Calculated properties

At the DFT-r2SCAN level, SnSeO5 (C2/c) shows an atomic volume of 14.4 Å3/atom. According to PET-OMat-S (machine-learned potential), Al1 Co8 (I4/mmm, tetragonal) has a C44 of 123.1 GPa, an isotropic Poisson ratio (VRH) of 0.282, a polycrystalline P-wave velocity of 5.779 km/s, a S-wave velocity of the polycrystalline material of 3.185 km/s and a Debye temperature from elastic wave velocities of 474.0 K. At the PBEsol+U level, Sr2YFeO6 (Fm-3m) shows an atomic volume of 12.8 Å3/atom. According to TASK, naphthalene (C₁₀H₈) (under 1 GPa pressure) has a calculated Eg (direct) of 3.734 eV. Experiment gives C10H8 (P21/c) at ambient pressure a band gap of 5.0 eV (lower end of the quoted range of measured gaps). According to EAM (force field), Ag6 Pt1 (I4/mmm, tetragonal) has a bulk modulus of 114 GPa. According to DFT-r2SCAN, Co1 Mo4 Rh1 (F-43m, cubic) has an atomic volume of 15.5 Å3/atom. At the DFT-r2SCAN level, Cu1 Ge6 Y2 (Amm2, orthorhombic) shows an atomic volume of 19.4 Å3/atom. At the PET-MAD-S 1.6+D3(BJ) (machine-learned potential) level, Au1 Ca2 I1 O2 (R-3m, rhombohedral) (ε_biax = -0.75% in the (10-10) plane) shows an atomic volume of 20.9 Å3/atom. At the r2SCAN+D3(BJ) level, C4H5Cl3O3 (P-1) (at 6 GPa) shows an atomic volume of 9.8 Å3/atom. According to TASK, Cu2CdSiSe4 (Pmn21) has a median energy of optical excitations of 5.874 eV. At the PET-MAD-S 1.6 (machine-learned potential) level, HgSe (mercury selenide) (P6₃/mmc, hexagonal) shows a ΔEf of -0.17 eV/atom. In the lab, HgSe (sphalerite, F-43m) shows a formation enthalpy of -58.6 kJ/mol. At the DFT-HSE06 level, coesite (silica) (C2/c, monoclinic) shows an atomic volume of 11.6 Å3/atom. In experiments on SiO2 (C2/c), the volume is 11.38 Å³/atom (diffraction). According to optB88-vdW, Cu2SnS2Te (Imm2) has an atomic volume of 23.7 Å3/atom. According to PET-OMat-S (machine-learned potential), In1 Mo3 O9 (P6mm, hexagonal) (+3.6% strain applied along the [0001] axis) has an atomic volume of 15.3 Å3/atom. According to HSE06+D3, carbon dioxide-III (under 6 GPa pressure) has a maximum distance from C to its first-shell neighbors of 1.159 Å and a relative change in volume ΔV/V0 of -26.50 %. According to DFT-PBEsol, La5LuSb6 (C2/m) has a DOS within ~0.4 eV of EF of 0.211 states/eV per atom. According to PET-MAD-S 1.6 (machine-learned potential), SnC9Si2 (P-4m2) (+1.2% uniaxial strain along [110]) has a strain-induced change in total energy of 1.428 meV per atom and a stress along the uniaxial loading direction (positive for tension) of 4.612 GPa. According to rev-vdW-DF2, VNO2F6 (Cmmm) has a ΔEf of -1.93 eV/atom. According to DFT-HSE06, chalcopyrite silver aluminum telluride (under 1.5 GPa pressure) has a relative change in volume ΔV/V0 of -3.017 %. According to DFT-PBEsol, NaAlSiSe4 (I-4) (on the lattice of AgAlSiSe4) has a conduction-band effective mass of 0.52 m_0. At the DFT-r2SCAN level, ordered Rb₀.₅Na₀.₅BiTi₂O₆ (Amm2, orthorhombic) (in the KNaBi₂Ti₄O₁₂ lattice) shows a calculated energy band gap of 2.90 eV. At the vdW-DF3-opt2 level, ordered Hf₀.₂Ti₀.₈C (R-3m, rhombohedral) shows a DOS within ~0.2 eV of EF of 0.150 states/eV per atom. At the HSE06@PBE level, montroydite (HgO) (Pnma) (+1.5% uniaxial strain along [100]) shows a calculated energy band gap of 2.07 eV. Experimentally, unstrained HgO (montroydite, Pnma) has a band gap of 1.9 eV. According to DFT (LDA), Ge1 Hg1 Li2 S2 Se2 (Fmm2, orthorhombic) (ε_biax = -2% in the (001) plane) (remark: doubtful) has a directionally averaged hole effective mass (harmonic mean) of 0.964 m_0. At the PBEsol+DMFT level, Al2 Co1 Fe4 (R-3m, rhombohedral) (under 4 GPa pressure) shows a maximum long-time d-shell magnetic moment in the paramagnetic phase of 1.793 μ_B and a maximum instantaneous local moment of a d shell of 2.315 μ_B. According to DFT-PBEsol, C1 K2 P2 (C2/m, monoclinic) (remark: without LO-TO splitting) has a top zone-centre optical mode of 1290 cm^-1. At the DFT-PBEsol level, Fe2Pt2PdNi (P4mm) shows a density ρ of 14.04 g/cm³, an average nearest-neighbor distance of 2.629 Å, a lattice parameter along the a axis of 2.678 Å, a c-axis length of 10.99 Å and a mean distance between the iron site and the 12 closest atoms of 2.655 Å. According to r2SCAN+D3(BJ)-ATM, At1 Cl2 F3 Si1 (Cmce, orthorhombic) (under 0.5 GPa pressure) has a directionally averaged hole effective mass (harmonic mean) of 1.221 m_0. At the PET-OMAD-S (machine-learned potential) level, Ag4 Ga3 Mg1 Sr2 (P-4m2, tetragonal) shows a minimum optical phonon frequency ω_min at the Γ point (imaginary modes negative) of 50.49 cm^-1. At the DFT-HSE06 level, CoIn2S4 (I-4) shows a net magnetic moment μ of 0.43 μB/atom. At the MACE-MPA-0+D3(BJ) (machine-learned potential) level, ordered In₀.₅Al₀.₅S₀.₂₅Te₀.₇₅ (P3m1, trigonal) (ε_biax = +1% in the (0001) plane) shows an atomic volume of 31.3 Å3/atom. At the DFT-HSE06 level, TiRu6Al (Pmm2) (remark: doubtful: it includes the strain energy of another functional's geometry) shows a ΔEf of -0.24 eV/atom.